DFT results

* PdRb<sub>2</sub>F<sub>3</sub>Cl [Amm2]: hybrid DFT (HSE06) volume 23.5 Å³ per atom
* FrK3Br4 [Cmmm]: PET-MAD-S 1.6 (machine-learned potential) volume 40.6 Å³ per atom
* SnZrO<sub>4</sub> [P2<sub>1</sub>2<sub>1</sub>2<sub>1</sub>]: DFT (r2SCAN) static permittivity 19.3
* BaRbAs [F-43m]: DFT (PBEsol) volume 40.3 Å³ per atom
* Zn<sub>2</sub>BeSTe<sub>2</sub> [P6<sub>3</sub>mc], (11-20) biaxial strain, ε = -3%: DFT (r2SCAN) lowest optical phonon at the zone centre (negative if imaginary) 27.76 cm⁻¹
* AlGa<sub>2</sub>Tl<sub>2</sub>As<sub>5</sub> [I-4m2]: DFT (r2SCAN) lowest optical phonon at the zone centre (negative if imaginary) 32.50 cm⁻¹
* HfTe2 [P63mc]: LDA (VWN) density of states within about 0.2 eV of the Fermi level 0.298 states/eV per atom
* Cd3Ir2Ag [P4/mmm]: hybrid DFT (HSE06) volume 17.2 Å³ per atom
* BiCu<sub>3</sub>S<sub>4</sub> [I-42m]: hybrid DFT (HSE06) density of states within about 0.4 eV of the Fermi level 0.232 states/eV per atom
* Sr<sub>3</sub>Ba<sub>3</sub>O<sub>2</sub>Se<sub>4</sub> [C2]: DFT (PBEsol) mean electron mass 0.58 electron masses
* Rb<sub>2</sub>GeAs<sub>2</sub> [Ibam]: hybrid DFT (HSE06) energy of formation -0.46 eV per atom
* GaInN<sub>2</sub> [R-3m], (10-10) biaxial strain, ε = +1.6%: N12 volume 11.0 Å³ per atom
* ZnMnIn<sub>2</sub>F<sub>6</sub> [Fm-3m]: DFT (r2SCAN) (remark: doubtful) hole mass (harmonic mean over directions) 2.003 m_e
* GaAlN<sub>2</sub> [R3m], (0001) biaxial strain, ε = -1.6%: M06-HF calculated band gap 9.77 eV
* Be2ZnCdS4 [Pc]: DFT (PBEsol) lowest optical phonon at the zone centre (negative if imaginary) 65.06 cm⁻¹
* TaSe<sub>2</sub>F [Imma]: DFT (r2SCAN) density 5.782 g/cm³, mean distance to the nearest neighbour 2.300 Å, lattice constant a 6.476 Å, lattice constant b 10.01 Å, lattice constant c 6.341 Å, mean distance from the Se site to its 2 nearest neighbours 2.445 Å
* AlAg<sub>2</sub>LaMg [I-4m2], lattice fixed to that of MgLaCu<sub>2</sub>Al: DFT (r2SCAN) calculated band gap 0.00 eV
* Zn<sub>2</sub>Hg<sub>4</sub>S<sub>3</sub>Se<sub>3</sub> [P3m1], (0001) biaxial strain, ε = -1.5%: PET-OMAD-S (machine-learned potential) (remark: without LO-TO splitting) top optical phonon 318 cm⁻¹
* Sc<sub>2</sub>HgSe<sub>2</sub>Te<sub>2</sub> [C2], (001) biaxial strain, ε<sub>∥</sub> = +3%, ε<sub>⊥</sub> = 0: DFT (LDA) energy relative to the unstrained cell 10.38 meV/atom, mean in-plane stress, positive in tension 1.682 GPa
* Zn<sub>2</sub>Mg<sub>5</sub>O<sub>7</sub> [I4/mmm]: HSE06+BSE binding energy of the lowest direct exciton 0.522 eV, energy of the lowest bright exciton 4.912 eV, refractive index at 589 nm with excitons 1.856
* Pt<sub>2</sub>Nb [Immm], (001) biaxial strain, ε<sub>∥</sub> = +1.6%, ε<sub>⊥</sub> = 0: hybrid DFT (HSE06) lowest optical phonon at the zone centre (negative if imaginary) 98.52 cm⁻¹
* Mo<sub>2</sub>ZrO<sub>8</sub> [Pmn2<sub>1</sub>], (001) biaxial strain, ε = -1.6%: DFT (r2SCAN) lattice constant a 5.814 Å, lattice constant b 7.223 Å, lattice constant c 9.306 Å, density 3.494 g/cm³, mean distance to the nearest neighbour 1.781 Å, shortest distance from O to its first shell of neighbours 1.693 Å [experiment: Mo2ZrO8 (Pmn21): a = 5.879, b = 7.329, c = 9.13 Å (295 K, powder X-ray diffraction, on the paper's own axes); unstrained Mo2ZrO8 (phase not stated): density 3.9 g/cm³]
* VRu2Cd [Fm-3m], at 10 GPa: SCAN+rVV10 density of states within about 0.2 eV of the Fermi level 0.941 states/eV per atom, mean Fermi velocity 2.904 10⁵ m/s
* Ag<sub>4</sub>PdCa [F-43m]: SCAN calculated band gap 0.00 eV
* Rb2SCl4IBr [I4mm]: DFT (PBEsol) bulk modulus 13 GPa
* TiHfN<sub>2</sub> [Pmma]: DFT (r2SCAN) energy of formation -1.81 eV per atom
* Sn<sub>2</sub>Pb<sub>3</sub>Se<sub>4</sub>Te [R3m]: DFT (r2SCAN) mean electron mass 0.17 electron masses
* LiK<sub>2</sub>Cs<sub>3</sub>Sb<sub>2</sub> [R-3m]: DFT (PBEsol) energy of formation -0.46 eV per atom
* orthorhombic Cu<sub>2</sub>GeSe<sub>3</sub>, (001) biaxial strain, ε = +1%: hybrid DFT (HSE06) energy relative to the unstrained cell 1.044 meV/atom, mean in-plane stress, positive in tension 0.761 GPa
* PtFeO<sub>3</sub> [R-3]: CHGNet 0.3.0 (machine-learned potential) (remark: not the ground state) bulk modulus 160 GPa
* Mo<sub>4</sub>Ti<sub>3</sub> [R-3m]: DFT (PBEsol) elastic constant C33 294.6 GPa, elastic constant C44 67.38 GPa, Poisson's ratio (Hill average) 0.386, longitudinal speed of sound in a polycrystal 5.575 km/s, transverse speed of sound in a polycrystal 2.404 km/s, elastic Debye temperature 325.2 K
* SnGeSi<sub>6</sub> [Pmm2], pressure: 3 GPa: GFN1-xTB (tight binding) lowest optical phonon at the zone centre (negative if imaginary) 30.41 cm⁻¹